{"compound": "beta-GaS", "space_group": "No. 194", "system": "(0001) biaxial strain, ε∥ = +4.5%, ε⊥ = 0", "method": "PBE+D3", "remark": "without LO-TO splitting", "highest-frequency Γ mode without LO–TO splitting [cm-1]": 331, "measured": "unstrained GaS (layered hexagonal, P63/mmc): highest zone-centre phonon 359 cm⁻¹ (Raman spectroscopy)"}
{"compound": "tetragonal BaO2", "space_group": "No. 139", "system": "under biaxial strain of +0.8% in the (100) plane", "method": "DFT-PBEsol", "remark": "without LO-TO splitting", "highest-frequency Γ mode without LO–TO splitting [cm-1]": 914, "measured": "unstrained BaO2 (I4/mmm): highest zone-centre phonon 843 cm⁻¹ (powder, Raman)"}
{"compound": "Tl4AgScH8", "space_group": "No. 65", "method": "PET-MAD-S 1.6 (machine-learned potential)", "remark": "without LO-TO splitting", "highest-frequency Γ mode without LO–TO splitting [cm-1]": 1704}
{"compound": "NaPSSe", "space_group": "No. 160", "method": "DFT-PBE", "remark": "without LO-TO splitting", "highest-frequency Γ mode without LO–TO splitting [cm-1]": 335}
{"compound": "Hg7S5Se2", "space_group": "No. 119", "method": "Stillinger-Weber (force field)", "remark": "without LO-TO splitting", "highest-frequency Γ mode without LO–TO splitting [cm-1]": 346}
{"compound": "Cu2ClI", "space_group": "P3m1", "method": "DFT-PBEsol", "remark": "without LO-TO splitting", "highest-frequency Γ mode without LO–TO splitting [cm-1]": 237}
{"compound": "Pb2ZrHfO6", "space_group": "P4/mmm", "method": "DFT-PBE", "remark": "without LO-TO splitting", "highest-frequency Γ mode without LO–TO splitting [cm-1]": 776}
{"compound": "SrTiO3", "space_group": "No. 99", "method": "CHGNet 0.3.0 (machine-learned potential)", "remark": "without LO-TO splitting", "highest-frequency Γ mode without LO–TO splitting [cm-1]": 533, "measured": "SrTiO3 (cubic perovskite, Pm-3m): highest zone-centre phonon 546 cm⁻¹ (earlier experimental reports)"}
{"compound": "α-NaAlO2", "system": "under biaxial strain of -1.2% in the (0001) plane", "method": "DFT-PBE", "remark": "without LO-TO splitting", "highest-frequency Γ mode without LO–TO splitting [cm-1]": 667}
{"compound": "Ba3EuSi8", "space_group": "No. 65", "method": "SevenNet-l3i5 (machine-learned potential)", "remark": "without LO-TO splitting", "highest-frequency Γ mode without LO–TO splitting [cm-1]": 344}
{"compound": "Au4InBi", "space_group": "P-6m2", "method": "PET-OMat-S (machine-learned potential)", "remark": "without LO-TO splitting", "highest-frequency Γ mode without LO–TO splitting [cm-1]": 118}
{"compound": "alpha-Sc", "method": "DFT-PBEsol", "remark": "without LO-TO splitting", "highest-frequency Γ mode without LO–TO splitting [cm-1]": 235, "measured": "highest zone-centre phonon 230.5 cm⁻¹ (inelastic neutron scattering)"}
{"compound": "fluorite-type MgF2", "method": "DFT-PBEsol", "remark": "without LO-TO splitting", "highest-frequency Γ mode without LO–TO splitting [cm-1]": 393, "measured": "MgF2 (rutile, P42/mnm): highest zone-centre phonon 511.2 cm⁻¹ (single crystal, 300 K, Raman spectroscopy)"}
{"compound": "alpha-Ti", "space_group": "P63/mmc", "system": "-0.8% biaxial strain in the (0001) plane", "method": "DFT (r2SCAN)", "remark": "without LO-TO splitting", "highest-frequency Γ mode without LO–TO splitting [cm-1]": 172}
{"compound": "beta-NiZn", "space_group": "No. 221", "method": "PBE+rVV10L", "remark": "without LO-TO splitting", "highest-frequency Γ mode without LO–TO splitting [cm-1]": 240}
{"compound": "ordered Si0.5Ge0.5", "space_group": "No. 166", "system": "under biaxial strain of -1% in the (11-20) plane", "method": "MACE-MPA-0 (machine-learned potential)", "remark": "without LO-TO splitting", "highest-frequency Γ mode without LO–TO splitting [cm-1]": 414, "measured": "Si0.5Ge0.5 (diamond-type random alloy, Fd-3m): highest zone-centre phonon 490 cm⁻¹ (film, 300 K, Raman scattering)"}